According to PET-OMat-S (machine-learned potential), Ni₂In₃ [P3̄m1, no. 164] has a volume per atom of 18.2 Å3/atom. Experimentally, it has a volume of 17.65 Å³/atom (diffraction).